## Zr₂Ta₂WC₅ [Cm]
MS0 results
density of states within about 0.4 eV of the Fermi energy: 0.284 states/eV per atom

## NaBiTi₂O₆ [P4mm]
r2SCAN results
remark: doubtful
unit-cell edge length c: 4.400 Å

## Nb4Pt [C2/m], (100) surface, 13.2 Å film
r2SCAN results
work function φ: 3.59 eV

## LaSe₂ [P2₁/c]
PET-OMat-S (machine-learned potential) results
volume: 26.3 Å3/atom

## MgSn2As2, (11-20) film, about 8 Å thick (on the ordered crystal's own axes), with Ge for the outermost Sn
BEEF-vdW results
valence band maximum below the vacuum level: 4.83 eV

## Na₃AlAs₂ [Ibam], neutral vacant As site, 48-atom supercell
HISS results
remark: doubtful
computed largest spacing between adjacent energy levels near the Fermi level: 0.732 eV

## Co₃Pd₅Ni₂ [P3m1], Ag atom occupying a Ni lattice site (site 1 of 2), 25% Ag substitution
HSE06 results
remark: doubtful: the cell isn't fully relaxed
density of states within about 0.4 eV of the Fermi energy: 0.475 states/eV per atom
spin polarisation near the Fermi level: -49.00 %
net μ_spin per cell: 17.8 μB
largest single-site spin moment (m_max): 2.351 μB

## CaMg3Bi3 [R-3], neutral Ca-on-Mg antisite, 28-atom cell
r2SCAN results
density of states within about 0.4 eV of the Fermi energy: 0.500 states/eV per atom

## Al₄CO₄ [Cmc2₁]
AM05 results
remark: doubtful: it includes the strain energy of another functional's geometry
E_form: -2.20 eV/atom
experiment: formation enthalpy = -2.652 eV/atom (powder, 298.15 K, vapour pressure measurements)

## MgAgCl₃ [R3̄], (112̄0) facet, t_film = 13.0 Å
LDA results
electron affinity χ: 4.56 eV

## CaCu₄Zn₄ [I4/m], (101) facet, t_film = 11.4 Å
r²SCAN+D3(BJ) results
work function φ: 4.21 eV

## FrLiPo [P4/nmm], neutral Cu interstitial, 24-atom cell, from the pure elements
r2SCAN results
ΔEf: 3.37 eV

## La2IrAg [R-3m]
optB88-vdW results
mean Fermi velocity ⟨vF⟩: 3.927 10⁵ m/s

## ScHfN₂ [R3̄m]
rMS-RPBEl results
density of states within about 0.2 eV of the Fermi energy: 0.222 states/eV per atom
mean Fermi velocity ⟨vF⟩: 8.784 10⁵ m/s

## SrSbO₃ [C2/m]
mTASK results
average electron effective mass: 0.31 m0

## Nb₄AgSnC₂ [P6̄m2], (112̄0) facet, t_film = 4.8 Å
r²SCAN+D3(BJ) results
surface formation energy: 2.46 J/m2

## Sc₃Ta₂NbC₆ [C2/m], (010) facet, t_film = 4.8 Å
r2SCAN results
density of states within about 0.2 eV of the Fermi energy: 0.431 states/eV per atom

## RhPd₃ [I4/mmm], Co atom occupying a Pd lattice site (site 1 of 2), 1 out of 24
r2SCAN results
cell length a: 3.865 Å
unit-cell edge length c: 7.852 Å
average nearest-neighbor distance at the 12-coordinate dopant site: 2.709 Å
lattice volume change on a per-atom basis: -0.643 %

## Ga₆PAs₃Sb₂ [C2], In atom occupying a Ga lattice site (next to 2 As, 1 P and 1 Sb), 1 out of 24
HLE16 results
computed largest spacing between adjacent energy levels near the Fermi level: 0.447 eV
computed HOMO-LUMO energy gap ΔEHL: 0.447 eV

## B2 CoAl [Pm-3m]
r²SCAN+rVV10 results
density of states within about 0.4 eV of the Fermi energy: 0.438 states/eV per atom

## In₅AlAs₃Sb₃ [Amm2], (010) facet, t_film = 8.6 Å
PBEsol results
computed energy gap: 0.00 eV

## Nb₃B₄ [C2/m], Al atom occupying a B lattice site (3-fold site), 1 out of 20
HSE06 results
density of states within about 0.4 eV of the Fermi energy: 0.251 states/eV per atom

## FeCo3Pd2 [P3m1], (11-20) surface, 5.2 Å film
PBEsol results
net magnetic moment μ: 1.50 μ_B/atom

## YBiO₂I₂ [P4mm], neutral vacant I site (next to 1 Bi, 8 I, 4 O and 4 Y), 24-atom supercell
r²SCAN+D3(BJ) results
average nearest-neighbor outward relaxation at the defect site: -0.001 Å
maximum host-atom displacement Δr_max: 0.055 Å